With r2SCAN+U, we obtain for Li2Fe2(SO4)2F3 (P1, no. 1) a D_calc of 2.94 g/cm^3 and an energy above the convex hull of competing phases of 41 meV per atom.

When BeS (F-43m) is measured, the density is 2.36 g/cm³ (cubic, 298 K) and the cohesive energy is 824 kJ/mol (heats of formation). Calculations on B3 beryllium sulfide with r2SCAN yield a D_calc of 2.36 g/cm^3, an energy above the convex hull of competing phases of -1222 meV per atom and a cohesive energy of the solid of 4.60 eV atom⁻¹.

Calculations on LiMn4O5 (C2/m, no. 12) with r2SCAN yield a D_calc of 5.08 g/cm^3, an energy above the convex hull of competing phases of 24 meV per atom, a cohesive energy of the solid of 4.87 eV atom⁻¹ and a density of states at the Fermi energy of 0.15 per eV per atom.

Measurements on AgInTe2 (I-42d) find a band gap of 1.03 eV. Calculations on silver indium telluride (AgInTe2) (P-3m1, no. 164) with HSE06 yield a calculated band-gap energy of 0.00 eV.

With r2SCAN, we obtain for calcium manganite (CaMnO3) (Pnma, no. 62) a volume of 10.2 Å^3/atom.

With r2SCAN, we obtain for Zr3Os3Ge2B (P-62m) a volume of 15.4 Å^3/atom.

Calculations on CsHgF (P4/nmm, no. 129) with r2SCAN yield a magnetic moment of 0.00 μ_B/atom.

With PBE, we obtain for Pt2ZrAl (P63/mmc) a magnetic moment of 0.00 μ_B/atom.

With HSEsol, we obtain for NaTlTe2 (I4/mcm, no. 140) a magnetic moment of 0.00 μ_B/atom.

Calculations on Cr2OCl2 (C2/c, no. 15) with r2SCAN+U fit to orders yield a magnon bandwidth W from a fit to the energies of magnetic configurations of 51 meV, a Weiss constant from a fit to ordered spin states of -291 K, a spin-wave velocity vsw from exchange constants fitted to different magnetic orders of 11.0 km/s and a Néel temperature in the mean-field approximation from a fit to the energies of magnetic configurations of 412 K.

With HSEsol, we obtain for PdTeCl (Pnma, no. 62) a calculated band-gap energy of 0.69 eV.

With r2SCAN+rVV10, we obtain for BaCu2ThSe4 (Cm, no. 8) a magnetic moment of 0.00 μ_B/atom.

Measurements on ScBr3 (R-3) find an optical gap of 3.5 eV (p to d band edge, approximate, optical absorption). Calculations on scandium bromide (ScBr3) (R-3, no. 148) with r2SCAN+rVV10 yield a calculated smallest direct band-gap energy Eg,dir of 3.45 eV.

Calculations on WMn (Pm-3m) with PBE yield a D_calc of 14.63 g/cm^3, an energy above the convex hull of competing phases of 193 meV per atom, a cohesive energy of the solid of 6.01 eV atom⁻¹ and a density of states at the Fermi energy of 1.24 per eV per atom.

Calculations on double perovskite Sr2InTaO6 with r2SCAN yield a magnetic moment of 0.00 μ_B/atom.

With PBE, we obtain for Hf3Pt15Sn2 (P4/mmm) a volume of 16.6 Å^3/atom.